Simulation summary

Ta2GaC MAX phase (10-10) surface | DFT (r2SCAN) | surface energy: 2.1 J/m²
LaCo3GeC in P6/mmm, no spin | DFT (r2SCAN) | formation energy: -0.2 eV per atom
Sr2AuIn5 (112) surface in #63 | DFT (r2SCAN) | work function: 3.8 eV
CoBe3 in #225 | DFT (r2SCAN) (remark: the magnetic order is undecided) | largest atomic moment: 0.29 μB | magnetisation: 0.00 T | size of the spin polarisation at Fermi level: 0.00 % | lead of parallel spins over the best other order: -1 meV per magnetic atom
rock-salt strontium monoxide in #225 | hybrid DFT (HSE06) | computed band gap: 4.8 eV; vs expt.: band gap = 6.0 eV
ZrV2O6 in Cm | spin-polarised G₀W₀@HSE06 (with r2SCAN+U's spin-orbit coupling added) | splitting of the conduction edge between the spins by G0W0 from HSE06 with spin-orbit coupling: 0.00 eV | band gap by G0W0 from HSE06 with spin-orbit coupling: 2.93 eV | margin from the conduction edge up to the lowest empty d level by G0W0 from HSE06 with spin-orbit coupling: 0.00 eV
YIrSi in Pnma | DFT (r2SCAN) | magnetic moment: 0.0 μB per atom
Sr2PbO4-type dicadmium stannate | r2SCAN+rVV10 | bulk modulus: 161 GPa
Ti5Sn3 in P63/mcm | DFT (r2SCAN) | bulk modulus: 114 GPa
CaMg2P2 in #164 | hybrid DFT (HSE06) | computed band gap: 2.1 eV
Mn5Co3 in #123 | DFT (r2SCAN) | formation energy: -0.1 eV per atom
fluorite-type PtSn2 | r2SCAN+rVV10 | volume: 22 Å³ per atom; vs expt.: volume = 22.19 Å³/atom (diffraction)